According to DD-r2SCANH, B2SbAs in P-4m2 has a calculated energy band gap of 1.37 eV.
According to MGGAC, Al2S2IBr in Cm (remark: doubtful) has a directional harmonic mean hole mass ⟨1/mh*⟩⁻¹ of 0.802 m0.
According to r2SCAN+rVV10, VNi5 in P4/mmm (remark: doubtful: it includes the strain energy of another functional's geometry) has an E_f of -0.05 eV/atom.
According to PBEsol, Ga3InNAs3 in Pmm2 has a volume per atom of 20.5 A^3/atom.
At the PBEsol level, K2CdFCl3 in Immm shows a volume per atom of 25.6 A^3/atom.
According to r2SCAN, AgNi2VS4 in P-42m (+2.4% uniaxial strain along [110], other dimensions held) has a wavenumber of the lowest-lying optical phonon at the Brillouin zone centre (negative if imaginary) of 57.06 cm⁻¹.
At the PBEsol level, Sn3SiGe4 in Amm2 (-0.5% biaxial strain in the (100) plane) shows a DOS near EF (about ±0.2 eV) of 0.081 states/eV per atom, a strain energy of 0.442 meV per atom and an average in-plane normal stress (+ tensile, − compressive) of -0.553 GPa.
According to HSE06+BSE, Rb2TeO2F4 in I4/m (-1.6% uniaxial strain along [001]) has an Eb (lowest direct exciton) of 3.173 eV and a lowest bright exciton energy of 2.748 eV.
At the rigid-ion Morse (force field) level, BaSr2CoSi2O8 in P-3m1 shows a B0 of 88 GPa.
According to HSE06, NbMoPtAl5 in Pmm2 has a DOS near EF (about ±0.2 eV) of 0.313 states/eV per atom.
At the r2SCAN level, Al2GaSbAs2 in P1 shows a directional harmonic mean hole mass ⟨1/mh*⟩⁻¹ of 0.231 m0, a frequency of the highest optical mode at Γ in the computed cell of 354.0 cm⁻¹ and an excess enthalpy over a mechanical mixture of R3 Al2GaSb3 and R3 Al2GaAs3 of 20.30 meV per atom.
At the r2SCAN level, alpha-quartz SiO2 in P3221 shows a cell parameter a of 4.925 Å, a lattice constant c of 5.423 Å, a volumetric mass density of 2.627 g/cm³, a ⟨dNN⟩ of 1.612 Å and an average nearest-neighbor distance around Si (CN = 4) of 1.615 Å. Measurements on it find a = 4.914, c = 5.406 Å (α-quartz, 300 K) and a density of 2.6 g/cm³ (α-quartz, single crystal).
At the r2SCAN+D3(BJ) level, N (elemental nitrogen) in P-1 (at 2 GPa) (remark: doubtful: the differences between the cells may be largely numerical noise or rounding; without LO-TO splitting) shows an ω_max(Γ) of 2419 cm⁻¹. When N2 (Pa-3) at ambient pressure is measured, the highest zone-centre phonon is 2328 cm⁻¹ (Raman).
At the EAM (force field) level, Ti2W3 in R-3m (+1% biaxial strain in the (0001) plane) shows a strain energy of 4.152 meV per atom and an average in-plane normal stress (+ tensile, − compressive) of 3.932 GPa.
At the r2SCAN+SOC level, CuTiGe in I4/mmm shows a volume per atom of 14.4 A^3/atom.
According to PET-OMat-S+D3(BJ) (machine-learned potential), MgCd2SeSTe in Cm (+1% biaxial strain in the (001) plane) (remark: without LO-TO splitting) has an ω_max(Γ) of 336 cm⁻¹.